Formula; Symmetry; Case; Method; Remark; Result; lab value
Ca2CrO4; I4/mmm; spins ferromagnetic; r2SCAN; -; net moment 0.29 μB per atom; -
C2As4O4Se3; C2/c; -; r²SCANh; -; theoretical smallest direct gap 1.431 eV; -
tetragonal CHN; I4mm; -; r²SCAN+D4; -; volume 12.7 Å³ per atom; -
ScKTe2; R-3m; -; MS1; -; hole mass (harmonic mean over directions) 0.335 m_e; -
CoMn; P3m1; +2.4% biaxial strain in the (10-10) plane, other dimensions held; PBEsol; -; theoretical band gap 0.00 eV; -
AuRbC2; P4/mmm; -; LDA; -; bulk modulus 42 GPa; -
Al2In2NSb3; Pmm2; -; r2SCAN; -; "density 5.268 g/cm³; mean distance to the nearest neighbour 2.361 Å; lattice constant a 4.271 Å; lattice constant b 8.505 Å; lattice constant c 5.753 Å; mean distance from the Sb site to its 4 nearest neighbours 2.749 Å"; -
rocksalt YN; -; -; LDA; without LO-TO splitting; top optical phonon 190 cm⁻¹; -
Sn3Ge12Si; R3m; +1.6% biaxial strain in the (0001) plane; r2SCAN; -; theoretical band gap 0.00 eV; -
Au2MnSc; P4/mmm; -; r2SCAN; not the ground state; volume 18.1 Å³ per atom; -
RbCs3O8; C2; -; r2SCAN; -; energy of formation -0.82 eV per atom; -
C4H9N7; P21/m; at 6 GPa; r²SCAN+D3(BJ); -; volume 7.1 Å³ per atom; C4H9N7 (P21/m) at ambient pressure: volume = 9.42 Å³/atom (273 K, diffraction)